Computed values

Calculations on Al3 Ga2 In2 P7 (#119) (-2% uniaxial strain along [001]) with DFT (PBEsol) yield a direction-averaged hole mass m_h (harmonic mean) of 0.388 m0, a strain energy of 2.060 meV/atom and a uniaxial stress (tension positive) of -1.461 GPa.
Calculations on ordered Cd0.2Hg0.4Zn0.4S (#44) (+1.5% biaxial strain in the (010) plane, other dimensions held) with DFT (r2SCAN) yield a direction-averaged hole mass m_h (harmonic mean) of 0.296 m0, a strain energy of 4.161 meV/atom and an avg. in-plane stress (+ = tension) of 1.999 GPa.
Calculations on Na2 O1 S1 (#157) with DFT (PBE) (remark: doubtful) yield a direction-averaged hole mass m_h (harmonic mean) of 2.881 m0.
With DFT (PBEsol), we obtain for a freestanding sheet of Bi1 Sb5 Se2 Te7 a direction-averaged hole mass m_h (harmonic mean) of 0.334 m0.
Calculations on CdZn4S5 (R3m) with DFT (PBEsol) yield a direction-averaged hole mass m_h (harmonic mean) of 0.481 m0.
With DFT (PBEsol), we obtain for In1 N8 Sc6 Y1 (#12) (+1.5% biaxial strain in the (001) plane) a direction-averaged hole mass m_h (harmonic mean) of 0.380 m0, a strain energy of 6.469 meV/atom and an avg. in-plane stress (+ = tension) of 5.897 GPa.
Calculations on BaCdOS (Cmcm) with r2SCAN+D3(BJ)-ATM yield a direction-averaged hole mass m_h (harmonic mean) of 0.722 m0.
With AM05, we obtain for Lu1 Na1 O6 Ti2 (#38) (at 2.5 GPa) a direction-averaged hole mass m_h (harmonic mean) of 1.479 m0.
With DFT (r2SCAN), we obtain for HfGeSiO6 (P2) (remark: doubtful) a direction-averaged hole mass m_h (harmonic mean) of 2.587 m0.
With DFT (r2SCAN), we obtain for ordered Ba0.5Ca0.5TiO3 (#44) (remark: doubtful) a direction-averaged hole mass m_h (harmonic mean) of 1.406 m0.
Calculations on Mg2Cd2Se3Te (Pmm2) with DFT (PBEsol) yield a direction-averaged hole mass m_h (harmonic mean) of 0.609 m0.
Calculations on Al1 Co1 O3 (#148) (at 9 GPa) with DFT (PBE) (remark: doubtful) yield a direction-averaged hole mass m_h (harmonic mean) of 4.240 m0.
Calculations on ordered Ge0.5Si2.5N4 (#6) (-2.4% biaxial strain in the (001) plane) with vdW-DF-cx yield a direction-averaged hole mass m_h (harmonic mean) of 1.198 m0.
Calculations on Ba2 O9 Sn3 Sr1 (#123) with DFT (r2SCAN) (remark: doubtful) yield a direction-averaged hole mass m_h (harmonic mean) of 1.201 m0.
In the lab, Cs1 I3 Mn1 (P63/mmc) shows an ordered moment of 3.7 μB (for Mn, at a low temperature, by neutron scattering). With r2SCAN+rVV10, we obtain for Cs1 I3 Mn1 (#194) a direction-averaged hole mass m_h (harmonic mean) of 1.646 m0 and a largest local spin magnetic moment μ_spin of 4.453 μB.
With DFT-LDA, we obtain for Cd6 S1 Se1 Te4 (#143) (-1.2% uniaxial strain along [1-100]) (remark: doubtful: the gap is so narrow that the bands may be inverted) a direction-averaged hole mass m_h (harmonic mean) of 0.129 m0.